When NiCoMn2 (Pmmm) (at 8 gigapascals) is calculated with PW91, the magnetic moment is 0.00 Bohr magnetons per atom.
When a sheet of ZrSSe is calculated with r²SCAN (remark: doubtful), the IP is 6.20 eV.
We ran SCAN on Nb2Ti3C2N3 (R3m) (under biaxial strain of +2.25% in the (0001) plane) and found that its DOS near E_F (about ±0.2 eV) is 0.390 states/eV per atom, its energy relative to the unstrained structure is 16.07 meV per atom and its mean in-plane stress (negative in compression) is 11.12 GPa.
When PdAu2CdZn4 (R-3m) is calculated with PET-OMat-S (machine-learned potential), the enthalpy of formation is -0.24 eV per atom.
When InAlO3 (P63/mmc) (on the lattice of InGaO3) is calculated with PET-MAD-S 1.6 (machine-learned potential), the elastic constant C44 is 114.1 GPa, the Poisson's ratio (Voigt–Reuss–Hill average) is 0.261, the v_L (polycrystal) is 7.184 km/s, the polycrystalline shear wave velocity is 4.086 km/s and the θ_D^el is 599.3 K.
We ran GGA-PBEsol on an ultrathin sheet of VHfSe2Te2 and found that its enthalpy of formation is -0.73 eV per atom.
We ran PET-OMAD-S (machine-learned potential) on SnCd6SeTe6 (Cm) (remark: doubtful) and found that its bulk modulus B_0 is 52 GPa.
We ran GGA-PBE on GeTi2O6 (C2) (remark: doubtful) and found that its directionally averaged hole effective mass (harmonic mean) is 2.714 m0.
We ran GGA-PBEsol on delta-MoN (P63mc) and found that its average volume per atom is 9.8 Å^3/atom. Measurements on MoN (P63mc) find a volume of 10.01 Å³/atom (diffraction).
When NbNiSi4 (F222) (at 4 GPa) is calculated with PET-MAD-S 1.6 (machine-learned potential), the average volume per atom is 13.1 Å^3/atom.
We ran GGA-PBE on Zr2HfSiO8 (Amm2) (at the lattice parameters of HfZr2TiO8) and found that its theoretical band gap is 3.21 eV.
When monoclinic AlGaO3 is calculated with HSE06@PBE, the theoretical band gap is 5.30 eV. Measurements on AlGaO3 (alloy, R-3c) find a band gap of 6.45 eV (film, XPS energy-loss onset).
When V3Mn3Sn2 (Amm2) (-1.6% biaxial strain in the (001) plane) is calculated with SevenNet-l3i5 (machine-learned potential), the energy relative to the unstrained structure is 4.825 meV per atom and the mean in-plane stress (negative in compression) is -3.348 GPa.
We ran GGA-PBEsol on Zn3CdMg2O6 (P3m1) (under biaxial strain of -1.2% in the (11-20) plane) and found that its unit cell dimension a is 3.031 Å, its c-axis length is 14.85 Å, its theoretical density is 6.297 g cm⁻³, its ⟨d_NN⟩ is 2.115 Å, its shortest center-to-vertex distance in the Mg coordination polyhedron is 2.083 Å and its longest Mg bond length in the first coordination shell is 2.120 Å.
We ran GGA-PBEsol on Pb2ZrSnO6 (P4/mmm) (remark: doubtful) and found that its directionally averaged hole effective mass (harmonic mean) is 1.623 m0.
When GeBi2Sb2I2 (R-3m) (under biaxial strain of -1.6% in the (0001) plane) is calculated with rev-vdW-DF2 (remark: doubtful: the gap is so narrow that the bands may be inverted), the conduction-band effective mass is 0.09 m0.
We ran PBE+D3(BJ) on MoTaSe2Te2 (P3m1) and found that its unit cell dimension a is 3.458 Å, its c-axis length is 13.20 Å, its theoretical density is 8.384 g cm⁻³ and its ⟨d_NN⟩ is 2.629 Å.
We ran GGA-PBEsol on ordered Zn0.5Hg0.5Se0.75Te0.25 (Pm) (-1.2% strain applied along the [100] axis) and found that its average volume per atom is 26.7 Å^3/atom.
When ordered InP0.5Sb0.5 (Cm) is calculated with GGA-PBE, the DOS near E_F (about ±0.2 eV) is 0.414 states/eV per atom.
We ran GGA-PBEsol on hexagonal Na3Sb (P63/mmc) (+1.2% biaxial strain in the (11-20) plane) and found that its lowest optical phonon frequency at Γ (imaginary shown as negative) is 44.68 cm-1.
When ordered In0.6Al0.4P (R3m) is calculated with r2SCAN+rVV10, the theoretical minimum direct band gap is 1.642 eV. Experiment gives In0.6Al0.4P (alloy, P63mc) a band gap of 2.23 eV (nanostructure, 300 K, photoluminescence).
We ran GGA-PBEsol on an ultrathin sheet of SnZnCl6 (at the lattice parameters of ZnGeCl6) and found that its theoretical band gap is 3.10 eV.
We ran PET-OMat-S (machine-learned potential) on GaAl2P3 (Imm2) and found that its average volume per atom is 20.9 Å^3/atom.
We ran LDA on NbSSe (P-6m2) (P-6m2 atomic arrangement with 5% mixed pairs) (remark: doubtful: it includes the strain energy of another functional's geometry) and found that its energy per atom referenced to the P-6m2-ordered phase with 30% unlike pairs is -2.734 meV per atom.
We ran GGA-PBEsol on ordered In0.25Ga0.75P (R3m) (under biaxial strain of -3% in the (0001) plane) (remark: doubtful) and found that its average high-frequency dielectric constant is 10.77 and its directionally averaged long-wavelength refractive index is 3.282.
We ran GGA-PBE on ordered TiSi0.75Ge0.25 (P2/m) and found that its shortest center-to-vertex distance in the Si coordination polyhedron is 2.597 Å and its longest Si bond length in the first coordination shell is 3.046 Å.
We ran GGA-PBE on MnNa5O5 (C2/c) (ferromagnetic order) and found that its maximum site-projected spin moment is 1.569 μB.
When NiFeB2 (Pmc2_1) (applied [001]–[010] shear of +1.5%) is calculated with GGA-PBE (remark: doubtful), the DOS near E_F (about ±0.2 eV) is 0.215 states/eV per atom.
We ran LDA on portlandite (CaH2O2) and found that its elastic constant C13 is 20.90 GPa, its elastic constant C33 is 70.99 GPa, its elastic constant C44 is 14.27 GPa and its Poisson's ratio (Voigt–Reuss–Hill average) is 0.284. As measured, it has a C13 of 8.9 GPa (single crystal, Brillouin scattering), a C33 of 33.6 GPa (portlandite, single crystal, Brillouin spectroscopy), a C44 of 11.4 GPa (single crystal, Brillouin scattering) and a Poisson's ratio of 0.23 (single crystal, Brillouin scattering).
We ran GGA-PBE on MgS (F-43m) and found that its Voigt–Reuss–Hill shear modulus is 19.50 GPa, its Hill Young's modulus E_H is 52.26 GPa, its elastic constant C44 is 29.84 GPa, its polycrystalline shear wave velocity is 3.137 km/s and its θ_D^el is 365.5 K.
When SnSi7C8 (R3m) is calculated with GGA-PBE, the average volume per atom is 11.2 Å^3/atom.
When NaCl-type tin selenide is calculated with PET-MAD-S 1.6 (machine-learned potential), the v_L (polycrystal) is 3.769 km/s, the polycrystalline shear wave velocity is 2.083 km/s and the θ_D^el is 229.2 K. Measurements on SnSe (Pnma) find a transverse speed of sound of 1250 m/s (ultrasonic pulse echo). Measurements on SnSe (phase not stated) find a Debye temperature of 210 K (80 K). Measurements on SnSe (α, Pnma) find a longitudinal speed of sound of 2717 m/s.